DFT results

| Compound | Space group | Theory | K0 [GPa] | measured |
|---|---|---|---|---|
| tetragonal CsPb2Br5 | I4/mcm | rev-vdW-DF2 | 18 | bulk modulus 11.5 GPa (tetragonal layered, high-pressure diffraction) |
| titanium nickelide austenite | - | vdW-DF2 | 141 | bulk modulus 140 GPa (B2) |
| hexagonal rhenium diboride | - | vdW-DF3-opt2 | 345 | bulk modulus 360 GPa (hexagonal ReB2, synchrotron powder XRD in diamond anvil cell) |
| stolzite (lead(II) tungstate) | - | optB88-vdW | 73 | bulk modulus 64 GPa (scheelite type, 298 K, K' fixed at 4) |
| CaTi2O4-type magnesium chromite | - | HSE06+D3 | 218 | bulk modulus 185.4 GPa (with its pressure derivative fixed at 4, by x-ray diffraction under pressure) |
| hafnium tin carbide MAX phase | - | optB88-vdW | 143 | bulk modulus 169 GPa (MAX phase) |
| NaCrSi2O6 pyroxene | - | r2SCANh | 137 | bulk modulus 134 GPa (with a fitted pressure derivative of 2.0, by high-pressure x-ray diffraction, on a single crystal) |
| MnB4 | P21/c | MS2 | 281 | bulk modulus 254 GPa (monoclinic, Peierls-distorted, synchrotron powder X-ray diffraction in diamond anvil cell) |